{"formula": "rhombohedral BeMg₄SSe₄", "sg": "R3m", "xc": "DFT (r2SCAN)", "remark": "without LO-TO splitting", "highest zone-center phonon [cm-1]": 529}
{"formula": "hexagonal TiCu₂", "sg": "P6/mmm", "xc": "EAM (force field)", "remark": "without LO-TO splitting", "highest zone-center phonon [cm-1]": 238}
{"formula": "rhombohedral Be₃ZnS₂Se₂", "sg": "R3m", "case": "(0001) biaxial strain, ε_∥ = -4.5%, ε_⊥ = 0", "xc": "DFT-PBEsol", "remark": "without LO-TO splitting", "highest zone-center phonon [cm-1]": 665}
{"formula": "rhombohedral CaGeF₆", "sg": "R3̄", "xc": "DFT-PBEsol", "remark": "without LO-TO splitting", "highest zone-center phonon [cm-1]": 632}
{"formula": "hexagonal MgCo₅", "sg": "P6̄2m", "xc": "PET-OMat-S (machine-learned potential)", "remark": "without LO-TO splitting", "highest zone-center phonon [cm-1]": 355}
{"formula": "TiNi4Au", "sg": "F-43m", "xc": "hybrid DFT (HSE06)", "remark": "without LO-TO splitting", "highest zone-center phonon [cm-1]": 406}
{"formula": "rock-salt InSe", "sg": "Fm-3m", "case": "+1% uniaxial strain along [001]", "xc": "rev-vdW-DF2", "remark": "without LO-TO splitting", "highest zone-center phonon [cm-1]": 100, "lab value": "unstrained InSe (gamma (layered), R3m): highest zone-centre phonon 227 cm⁻¹ (Raman)"}
{"formula": "tetragonal lead diselenide", "sg": "I4/mcm", "case": "under biaxial strain of -0.75% in the (001) plane", "xc": "DFT-PBEsol", "remark": "without LO-TO splitting", "highest zone-center phonon [cm-1]": 259}
{"formula": "triclinic Si₂Sb₂TeSe₅", "sg": "P1", "case": "under 1 GPa pressure", "xc": "r2SCAN+D3(BJ)", "remark": "without LO-TO splitting", "highest zone-center phonon [cm-1]": 539}
{"formula": "tetragonal Cs₃RbTe₂", "sg": "P4̄m2", "xc": "r2SCAN+D3(BJ)", "remark": "without LO-TO splitting", "highest zone-center phonon [cm-1]": 83}
{"formula": "monoclinic nickel metaphosphate", "sg": "C2/m", "xc": "PET-OMat-S (machine-learned potential)", "remark": "without LO-TO splitting", "highest zone-center phonon [cm-1]": 1217}
{"formula": "cubic Cs₃SO₄F", "sg": "P4̄3m", "xc": "hybrid DFT (HSE06)", "remark": "without LO-TO splitting", "highest zone-center phonon [cm-1]": 1108}
{"formula": "CdLa2VO6", "sg": "R-3", "case": "on the lattice of MgLa2VO6", "xc": "hybrid DFT (HSE06)", "remark": "without LO-TO splitting", "highest zone-center phonon [cm-1]": 824}
{"formula": "AlB2-type scandium diboride", "case": "under biaxial strain of +1.6% in the (0001) plane", "xc": "HSE12s", "remark": "without LO-TO splitting", "highest zone-center phonon [cm-1]": 795}
{"formula": "tetragonal HfCo₂Cu", "sg": "P4/mmm", "xc": "DFT (r2SCAN)", "remark": "without LO-TO splitting", "highest zone-center phonon [cm-1]": 261}
{"formula": "CuB2O4", "sg": "C2/c", "xc": "DFT (r2SCAN)", "remark": "not the ground state; without LO-TO splitting", "highest zone-center phonon [cm-1]": 1131}